crystal, symmetry, system, method, result, experiment
ordered Cd₀.₄Zn₀.₆S₀.₄Te₀.₆, R3m, +2% biaxial strain parallel to (0001), hybrid DFT (HSE06), calculated minimum vertical band gap 1.103 eV; strain energy 5.746 meV per atom; average of the two in-plane principal stresses (tension taken as positive) 1.795 GPa, -
Al₂LuYO₆, P4/mmm, -, r2SCAN0, calculated minimum vertical band gap 5.915 eV, -
WPbCu₆Se₈, F4̄3m, -, hybrid DFT (HSE06), calculated minimum vertical band gap 0.418 eV, -
AlCr, Fd3̄m, +3% biaxial strain parallel to (110), GW (G0W0@HSE06), calculated minimum vertical band gap 1.213 eV, -
zincblende GaN, F4̄3m, -, HSE06@PBE, calculated minimum vertical band gap 3.021 eV, band gap 3.3 eV (cubic)
SnCdO₂, Pmn2₁, -0.75% uniaxial deformation along [010], HSE06@PBE, calculated minimum vertical band gap 1.600 eV, -
1T-SnSe₂, P3̄m1, -0.75% biaxial strain parallel to (101̄0), MS-PBEl, calculated minimum vertical band gap 1.425 eV, "unstrained SnSe2 (CdI2 type (C6), P-3m1): smallest direct gap 1.62 eV (direct transition, optical absorption)"
Hg₂PdCs₂Cl₈, C2/m, with the lattice vectors of Tl₂PdHg₂Cl₈, r2SCAN+rVV10, calculated minimum vertical band gap 1.993 eV, -
AlWO₄, C2/m, "under biaxial strain of +2.4% in the (001) plane, other dimensions fixed", hybrid DFT (HSE06), calculated minimum vertical band gap 2.358 eV; strain energy 20.55 meV per atom; average of the two in-plane principal stresses (tension taken as positive) 13.70 GPa, -
ZnAuAgSiS₄, I4̄, "under biaxial strain of +2% in the (001) plane, other dimensions fixed", B1WC, calculated minimum vertical band gap 1.734 eV, -
ordered Zn₀.₂Cd₀.₈Se, I4̄, -, TPSSh, calculated minimum vertical band gap 1.506 eV, -
ordered AgCd₀.₅Zn₁.₅GaS₄, P1, +1.5% uniaxial deformation along [010], DFT-PBEsol, calculated minimum vertical band gap 1.417 eV, -
monoclinic AgSbS₂, C2/c, +2.4% biaxial strain parallel to (100), HSE06@PBE, calculated minimum vertical band gap 2.322 eV, "unstrained AgSbS2 (miargyrite, C2/c): band gap 1.7 eV"
Cu₂BaSe₂, Pnma, "under biaxial strain of +3% in the (001) plane, other dimensions fixed", M06-HF, calculated minimum vertical band gap 7.107 eV; median optical excitation energy 11.63 eV, "unstrained Cu2BaSe2 (Pnma): band gap 1.8 eV (powder, 295 K, diffuse reflectance)"
LuSeO₃F, P1̄, -, MN15, calculated minimum vertical band gap 7.314 eV; median optical excitation energy 12.93 eV, -
ReMoTaSe₆, Cm, -, DFT (LDA), calculated minimum vertical band gap 0.938 eV, -
TaLaSrBaO₆, Cm, +3% uniaxial deformation along [001], hybrid DFT (HSE06), calculated minimum vertical band gap 5.285 eV; strain energy 7.438 meV per atom; uniaxial tensile stress (negative in compression) 5.154 GPa, -
BiMgRbCl₆, P312, at p = 1.5 GPa, hybrid DFT (HSE06), calculated minimum vertical band gap 5.080 eV; median optical excitation energy 10.22 eV, -
LaPbNaBr₆, P3, -, evGW0@r2SCAN, calculated minimum vertical band gap 5.742 eV, -
ZnSrO₂, R3̄m, +1% biaxial strain parallel to (101̄0), hybrid DFT (HSE06), calculated minimum vertical band gap 4.351 eV; directional harmonic mean hole mass ⟨1/mh*⟩⁻¹ 1.388 m₀; strain energy 1.557 meV per atom; average of the two in-plane principal stresses (tension taken as positive) 1.422 GPa, "ZnSrO2 (Pnma): band gap 3.95 eV (nanostructure, optical absorption edge)"
GaLaSrO₄, I4mm, -, evGW0@r2SCAN, calculated minimum vertical band gap 5.702 eV, -
ordered PbZr₀.₅Ti₀.₅O₃, P4/mmm, -, DD-r2SCANH, calculated minimum vertical band gap 2.979 eV; median optical excitation energy 7.210 eV, -
SrB₂S₄, R3̄, -, hybrid DFT (HSE06), calculated minimum vertical band gap 4.028 eV, -
PtSeO4, Cmcm, -, hybrid DFT (HSE06), calculated minimum vertical band gap 1.597 eV, -
Hf2Te3SeCl4, Cm, -, evGW0@r2SCAN, calculated minimum vertical band gap 1.781 eV, -
Sr2Ca2AsBiO, I4mm, -, DFT (r2SCAN), calculated minimum vertical band gap 1.316 eV, -
Sc2Se2Te, R3m, -, DFT (r2SCAN), calculated minimum vertical band gap 1.385 eV, -
In2GaAlO6, Cm, -0.5% biaxial strain in the (010) plane, DFT (r2SCAN), calculated minimum vertical band gap 2.628 eV, -
Ge₃P₄, P4̄3m, -, B3LYP, calculated minimum vertical band gap 1.481 eV, -
ordered LiSn₀.₅Ge₀.₅Se₂, I4̄2m, -, hybrid DFT (HSE06), calculated minimum vertical band gap 2.062 eV; directional harmonic mean hole mass ⟨1/mh*⟩⁻¹ 0.388 m₀, -
SnMg₃SSe₃, Cm, -, hybrid DFT (HSE06), calculated minimum vertical band gap 2.426 eV, -
ZnNa₂Br₄, Cmmm, "under biaxial strain of +2% in the (001) plane, other dimensions fixed", DFT-PBEsol, calculated minimum vertical band gap 3.198 eV, -